At the r2SCAN meta-GGA level, copper replacing silicon in O<sub>3</sub>SiZn ilmenite (site fraction 1/8) shows a cell length a of 4.778 angstrom, a cell length c of 13.75 angstrom, an average nearest-neighbor distance at the 6-coordinate dopant site of 1.923 angstrom and a change in average atomic volume of 1.102 %.
According to r2SCAN meta-GGA, vanadium replacing gallium in SC16 AsGa (site fraction 1/16) has a cell length a of 6.960 angstrom, an average nearest-neighbor distance at the 4-coordinate dopant site of 2.497 angstrom and a change in average atomic volume of -0.175 %.
At the DFT (PBEsol) level, Nd<sub>2</sub>Ru<sub>2</sub>O<sub>7</sub> (neodymium ruthenium oxide) (I4<sub>1</sub>/amd) shows a cell length a of 7.216 angstrom and a cell length c of 10.21 angstrom.
According to r2SCAN meta-GGA, La3FeGa3Ge2 (P31m) has a cell length a of 7.250 angstrom and a cell length c of 4.349 angstrom.
At the HSE06 hybrid DFT level, Rb<sub>2</sub>CdZn<sub>2</sub>S<sub>4</sub> (rubidium cadmium zinc sulfide) (C2/m) shows a cell length a of 15.85 angstrom, a b lattice parameter of 3.906 angstrom, a cell length c of 7.604 angstrom, a theoretical density of 4.032 g/cm³, an average distance from each atom to its closest neighbor of 2.615 angstrom and a conventional unit-cell parameter β of 108.4 degrees.
At the HSE06 hybrid DFT level, K2Bi8Se13 (P-1) shows a cell length a of 4.178 angstrom, a b lattice parameter of 12.30 angstrom and a cell length c of 13.92 angstrom.
According to r2SCAN meta-GGA, Ta substituting for Nb (site 2 of 3) in TiNb7 (I4/mmm) (1 in 28) has a cell length a of 4.671 angstrom, a cell length c of 13.13 angstrom, an average nearest-neighbor distance at the 8-coordinate dopant site of 2.853 angstrom and a change in average atomic volume of 0.022 %.
According to r2SCAN meta-GGA, arsenic replacing titanium in C11b PdTi<sub>2</sub> (site fraction 1/18) has a cell length a of 3.075 angstrom, a cell length c of 10.07 angstrom, an average nearest-neighbor distance at the 14-coordinate dopant site of 2.947 angstrom and a change in average atomic volume of -0.354 %.
According to r2SCAN meta-GGA, bromine replacing tellurium in RbSbTe<sub>2</sub> (R-3m) (site fraction 1/14) has a cell length a of 4.594 angstrom, a cell length c of 25.24 angstrom, an average nearest-neighbor distance at the 3-coordinate dopant site of 3.350 angstrom and a change in average atomic volume of 1.887 %.
At the r2SCAN meta-GGA level, GePt<sub>4</sub>Sb<sub>3</sub>Sr<sub>2</sub> (P-4m2) shows a cell length a of 4.629 angstrom, a cell length c of 10.49 angstrom, a theoretical density of 10.30 g/cm³, an average distance from each atom to its closest neighbor of 2.814 angstrom and an average distance between Sr and its 18 nearest neighbours of 3.559 angstrom.
At the r2SCAN meta-GGA level, LaMnRuC<sub>2</sub> (lanthanum manganese ruthenium carbide) (I-4m2) shows a cell length a of 3.573 angstrom and a cell length c of 10.93 angstrom.
According to r2SCAN meta-GGA, nickel replacing copper in Y-Rh-Cu compound Y<sub>2</sub>Rh<sub>3</sub>Cu (R-3m) (site fraction 1/4) has a cell length a of 5.393 angstrom, a cell length c of 12.24 angstrom, an average nearest-neighbor distance at the 6-coordinate dopant site of 2.547 angstrom and a change in average atomic volume of -0.415 %.
At the r2SCAN meta-GGA level, Ni substituting for Co in V6RhCo (Pm-3) (1 in 4) shows a cell length a of 4.688 angstrom, an average nearest-neighbor distance at the 12-coordinate dopant site of 2.626 angstrom and a change in average atomic volume of 0.144 %.
According to r2SCAN meta-GGA, a 2D form of Cl<sub>2</sub>MnO<sub>2</sub>Sn<sub>2</sub> has a cell length a of 3.599 angstrom, a b lattice parameter of 12.11 angstrom and a vertical distance between the top and bottom atoms of 3.550 angstrom.
According to r2SCAN meta-GGA, Ni substituting for Al in Pt3Al (I4/mcm) (25% Ni) has a cell length a of 5.495 angstrom, a cell length c of 7.753 angstrom, an average nearest-neighbor distance at the 12-coordinate dopant site of 2.744 angstrom and a change in average atomic volume of -0.828 %.
At the DFT (PBEsol) level, In<sub>4</sub>N<sub>2</sub>PSb (Cm) shows a cell length a of 6.669 angstrom, a b lattice parameter of 3.867 angstrom, a cell length c of 13.67 angstrom, a theoretical density of 6.112 g/cm³, an average distance from each atom to its closest neighbor of 2.332 angstrom and an average distance between Sb and its 4 nearest neighbours of 2.795 angstrom.
According to r2SCAN meta-GGA, LaAuAl (Imm2) has a cell length a of 4.649 angstrom, a b lattice parameter of 7.717 angstrom, a cell length c of 7.917 angstrom, a theoretical density of 8.485 g/cm³, an average distance from each atom to its closest neighbor of 2.855 angstrom and a minimum atomic pair distance r<sub>min</sub> of 2.689 angstrom.
At the HSE06 hybrid DFT level, SrAgTeF (P4/nmm) shows a cell length a of 4.349 angstrom, a theoretical density of 6.190 g/cm³, an average distance from each atom to its closest neighbor of 2.718 angstrom and an average distance between Ag and its 8 nearest neighbours of 2.985 angstrom. As measured, it has a = 4.34 Å.
At the r2SCAN meta-GGA level, InGaAl2N4 (P-42c) shows a cell length a of 4.567 angstrom and a cell length c of 9.040 angstrom.
At the r2SCAN meta-GGA level, the Mg-Cu compound MgCu<sub>5</sub> (P6/mmm) shows a cell length a of 4.812 angstrom and a cell length c of 4.059 angstrom.
According to r²SCAN+D3(BJ), S<sub>6</sub>Te<sub>2</sub>W<sub>3</sub>Zr (Imm2) has a cell length a of 3.338 angstrom, a b lattice parameter of 25.92 angstrom, a cell length c of 5.807 angstrom, a theoretical density of 7.208 g/cm³, an average distance from each atom to its closest neighbor of 2.478 angstrom and an average distance between W and its 3 nearest neighbours of 2.413 angstrom.
According to DFT (PBEsol), CuBiS2 (Fdd2) has a cell length a of 7.616 angstrom, a b lattice parameter of 9.664 angstrom, a cell length c of 9.204 angstrom, a theoretical density of 6.601 g/cm³, an average distance from each atom to its closest neighbor of 2.358 angstrom and a minimum atomic pair distance r<sub>min</sub> of 2.265 angstrom. In the lab, CuBiS2 (emplectite, Pnma) shows a density of 6.429 g/cm³ (calculated from X-ray cell).
According to r2SCAN meta-GGA, phosphorus replacing selenium (site 1 of 2) in Se<sub>2</sub>TeZn<sub>3</sub> (P3m1) (site fraction 1/8) has a cell length a of 4.072 angstrom, a cell length c of 10.15 angstrom, an average nearest-neighbor distance at the 4-coordinate dopant site of 2.307 angstrom and a change in average atomic volume of -1.351 %.
According to DFT (PBEsol), sodium replacing gadolinium in M-type GdO<sub>4</sub>Ta (site fraction 1/4) has a cell length a of 7.005 angstrom, a b lattice parameter of 10.97 angstrom, a cell length c of 5.061 angstrom, an average nearest-neighbor distance at the 8-coordinate dopant site of 2.490 angstrom and a change in average atomic volume of 0.719 %.